PET-OMat-S (machine-learned potential) predicts that rhombohedral Al<sub>2</sub>Ni<sub>5</sub>Pt (R-3m) has a lowest optical phonon frequency at Γ (imaginary shown as negative) of 77.98 cm^-1.
PBEsol gives tetragonal NbTiN<sub>2</sub> (P4/mmm) (remark: doubtful: it includes the strain energy of another functional's geometry) a ΔE<sub>f</sub> of -1.61 eV atom⁻¹.
PBEsol gives trigonal Cd<sub>2</sub>AsCl (P3m1) (under uniaxial strain of +2% in the [0001] direction, other dimensions fixed) (remark: without LO-TO splitting) an ω<sub>max</sub>(Γ) of 213 cm^-1.
r²SCAN gives orthorhombic NiIrSi<sub>2</sub> (Pmn2<sub>1</sub>) (shear strain of +2.25% between the [100] and [001] directions) an average nearest-neighbor distance of 2.346 Å, a minimum first-shell distance around Ir of 2.345 Å and a distance from Ir to its farthest first-shell neighbor of 2.929 Å.
PBEsol gives Pb2Mg2S3Se (P3m1) a V/N of 28.7 A^3/atom.
PBEsol gives Sr2GeMnO6 (P-3m1) (remark: not the ground state) a ρ of 5.357 g/cm^3, an average nearest-neighbor distance of 2.062 Å, a lattice parameter along the a axis of 5.437 Å, a unit-cell parameter c of 4.829 Å and an average Ge-site bond length (6 nearest neighbors) of 1.907 Å.
PBE gives tetragonal GaInO<sub>3</sub> (I4/mcm) a V/N of 11.3 A^3/atom. In the lab, GaInO3 (P63/mmc) shows a volume of 11.42 Å³/atom (diffraction).
PBE+D3 gives trigonal Mg<sub>3</sub>P<sub>2</sub> (P-3m1) a calculated bandgap energy of 1.20 eV. In the lab, Mg3P2 (Ia-3) shows a band gap of 1.6 eV (approximate value).